## LiAgCdO2 in No. 12
r2SCAN+rVV10 results
atomic volume: 12.7 Å3/atom

## rhodium diantimonide in No. 205
r2SCAN results
atomic volume: 22.2 Å3/atom
observed: RhSb2 (P21/c): volume 21.58 Å³/atom (diffraction)

## Ca2CdAs2 in No. 36
HSEsol results
atomic volume: 24.8 Å3/atom
observed: volume 25.44 Å³/atom (296 K, diffraction)

## BaPdSb in P63/mmc
r2SCAN results
atomic volume: 30.2 Å3/atom

## Rb2NiP2 in No. 62
r2SCAN results
atomic volume: 27.7 Å3/atom

## Dy2Pd2Pb in P4/mbm
PBE results
atomic volume: 22.8 Å3/atom
observed: volume 21.96 Å³/atom (diffraction)

## Li2NiFe2O5 in C2/c
r2SCAN+U results
atomic volume: 8.9 Å3/atom

## K3CuO2 in No. 139
r2SCAN results
atomic volume: 21.1 Å3/atom